First-principles data

Experimentally, AsCr (Pnma) has a volume of 15.57 Å³/atom (diffraction). PET-OMat-S (machine-learned potential) predicts that NiAs-type AsCr has an average volume per atom of 16 Å³ per atom. PET-OMAD-S (machine-learned potential) predicts that In2AgZn (Fm-3m) has an average volume per atom of 20 Å³ per atom. PBE predicts that Hf3Zr2C2N3 (Cm) has an average volume per atom of 12 Å³ per atom. PET-OMAD-S (machine-learned potential) gives Cd$_{2}$S$_{2}$SeSn (P3m1) (remark: without LO-TO splitting) a highest optical phonon frequency at Γ of 255 1/cm.